First-principles data

crystal & symmetry & system & lab value & theory & remark & result \\
\hline
ZnIn2Te4 & I-4 & - & smallest direct gap = 1.87 eV (reflectivity) & HSE06 hybrid DFT & - & calculated smallest valence-to-conduction band separation at the same k-point 1.73 eV \\
La3Ni2Ga3 & C2/m, #12 & - & - & r2SCAN meta-GGA & - & total magnetic moment per atom 0.00 Bohr magnetons per atom \\
cubic perovskite BaNbO3 & - & - & - & r2SCAN+rVV10 & - & volumetric mass density 6.76 g cm⁻³; energy relative to competing phases -25 meV/atom; energy of cohesion 6.70 eV/atom; density of states at the Fermi level 0.25 per eV per atom \\
TlCu2TaS4 & Ama2, #40 & - & volume = 23.07 Å³/atom (diffraction) & r2SCAN+rVV10 & - & volume 22.6 Å3/atom \\
K2PbO3 (potassium plumbate) & Cmc2_1, #36 & (110) slab & - & r2SCAN meta-GGA & - & surface energy γ 0.42 J/m² \\
Sb4O5Br2 & P2_1/c, #14 & - & - & rev-vdW-DF2 & - & volumetric mass density 5.20 g cm⁻³; energy relative to competing phases -6 meV/atom \\
Al2GeTe & P-4m2 & - & - & HSEsol & - & volume 26.2 Å3/atom \\
Cu2MgSiTe4 & I-42m, #121 & - & - & phonons at Γ and the response to a field (r2SCAN) & - & low-frequency dielectric constant used as input to AMSET 10.8; effective polar-optical-phonon (POP) energy 32 meV \\
CaMgO2 & R-3m & temperature: 300, mass of: Mg, mass: 50.9 & - & Boltzmann equation in r2SCAN+U, with Mg's mass set to 50.9 & - & coherence fraction κC/κL at 300 K (r2SCAN+U, BTE, one element's mass changed) 2.67 %; four-phonon scattering fraction for heat-carrying phonons at 300 K (BTE, r2SCAN+U, one element's mass changed) 7.9 %; phonon mean free path at 50% cumulative lattice thermal conductivity at 300 K (BTE, r2SCAN+U, one element's mass changed) 19.8 nm; κL along a at 300 K (r2SCAN+U BTE, one element's mass changed) 10.73 W/mK; lattice thermal conductivity along the b axis at 300 K (BTE, r2SCAN+U) with the atomic mass of one element modified 10.73 W/mK; lattice thermal conductivity along the c axis at 300 K (BTE, r2SCAN+U, one element's mass altered) 10.18 W/mK \\
YCu3Te3 & R-3, #148 & - & - & r2SCAN meta-GGA & - & total magnetic moment per atom 0.00 Bohr magnetons per atom \\
CaLa2Bi2 & P4/mbm & - & - & r2SCAN meta-GGA & - & G 31 GPa; elastic modulus 77 GPa \\
YBiSe3 & R3m, #160 & wavelength: 850, thickness: 1500, diameter: 30, bias: 3, gap: HSE06, bands: hse06, hole mobility: 10, shift: 0.45 & - & AMSET (on HSE06's bands) & with an input set by hand & electron mobility in the photodiode 30.2 cm² V⁻¹ s⁻¹ \\